DFT results

O4Os [C2/c, No. 15]; PET-OMAD-S+D3(BJ) (machine-learned potential); volume per atom 15.4 Å3/atom [measured: O4Os (C2): volume 16.43 Å³/atom (diffraction)]